C15 Au2Pb | PBE | Voigt–Reuss–Hill shear modulus: 21.78 GPa | VRH-averaged elastic modulus E: 60.29 GPa | elastic constant C11: 113.0 GPa | elastic constant C12: 73.64 GPa | elastic constant C44: 23.31 GPa
LaInSc2O6 (R3) | MACE-MPA-0 (machine-learned potential) | E_form: -3.0 eV per atom
ThTc2Si2 (I4/mmm), -0.8% biaxial strain in the (001) plane | r2SCAN | out-of-plane strain normal to (001): 1.279 %
Zn2Sn3O8 (P63mc), (0001) in-plane biaxial strain of -2% | rigid-ion Morse (force field) | volume per atom: 12 Å^3/atom
Fe5Mn3Pt2 (R-3m) | PBE | E_form: 0.1 eV per atom
MoCrNi2 (P4/mmm) | PBEsol+SOC (remark: doubtful) | N(E) within ~0.2 eV of EF: 1.192 states/eV per atom | mean Fermi speed: 2.849 10⁵ m/s
MnFe3 (P4/mmm), (110) in-plane biaxial strain of +2% | PBE | magnetic moment: 1.9 μB/atom
cesium iodide (P63/mmc), at 1 GPa | r2SCAN | calculated Eg: 4.5 eV; vs lab value: CsI (B2 (CsCl type), Pm-3m): band gap = 6.4 eV (at zero pressure)
HfZrMo4N6 (R3), +1.6% biaxial strain in the (0001) plane | PBE | volume per atom: 11 Å^3/atom
SRO (Imma) | PBE (remark: doubtful: it includes the strain energy of another functional's geometry) | E_form: -1.8 eV per atom
TiMnO4 (Pmn21) | HSE06 (remark: not the ground state) | magnetic moment: 0.5 μB/atom
Pb3Si3P8 (P-6) | PET-OMat-S (machine-learned potential) | E_form: 0.3 eV per atom
Ge4TeSe3 (R3m) | PBEsol | bulk modulus B: 48 GPa; vs lab value: Ge4TeSe3 (alloy, P63mc): bulk modulus = 20 GPa (synchrotron powder XRD in a diamond anvil cell)
InAl3C3 (P-6m2), +1% uniaxial strain along [0001], other dimensions held | LDA | mean distance to the closest neighbouring atom: 2.006 Å | d_min(C–first shell): 1.950 Å | longest C bond length in the first coordination shell: 2.137 Å
matlockite (PbFCl) (P4/nmm), at 6 GPa | PBE0 | calculated minimum vertical band gap: 5.386 eV; vs lab value: PbFCl (P4/nmm) at ambient pressure: band gap = 5.2 eV (single crystal, reflection spectroscopy)
NaCu3O2 (R-3m), at 5 GPa | MACE-MPA-0 (machine-learned potential) | volume per atom: 14 Å^3/atom
TaPt2S6 (C2/m) | r2SCAN+D3(BJ) | N(E) within ~0.2 eV of EF: 0.500 states/eV per atom
MoTaS2Se2 (P-6m2), +3% shear strain between [11-20] and [1-100] | PBE+D3(BJ) | N(E) within ~0.2 eV of EF: 0.450 states/eV per atom | energy relative to the unstrained structure: 3.886 meV per atom | shear stress σs: 2.128 GPa
PCoS3 (P4mm) | MACE-MPA-0 (machine-learned potential) (remark: doubtful: it includes the strain energy of another functional's geometry) | E_form: 0.2 eV per atom
Bi2Te3 (R-3m) | GW (G0W0 from PBE) | calculated minimum vertical band gap: 0.461 eV; vs lab value: smallest direct gap = 0.18 eV
ScGe2SbTe5 (P3m1) | GW (G0W0 from PBE) | calculated Eg: 0.6 eV
ordered KTa0.5Nb0.5O3 (P4/mmm), +1.5% shear, axes [110] and [001] | PBEsol | energy relative to the unstrained structure: 0.857 meV per atom | shear stress σs: 1.450 GPa
ordered Mg0.5Cd0.5SnS2 (Cmmm), at 2 GPa | r2SCAN | longest Sn bond length in the first coordination shell: 2.769 Å | dilatation ΔV/V: -2.827 %
zinc-blende HgSe (F-43m) | MACE-MPA-0 (machine-learned potential) | polycrystalline longitudinal sound velocity: 2.780 km/s | S-wave velocity of the polycrystalline material: 1.335 km/s | Debye temperature derived from elastic moduli: 142.1 K; vs lab value: Debye temperature = 151 K (zincblende, from elastic constants, low-temperature limit)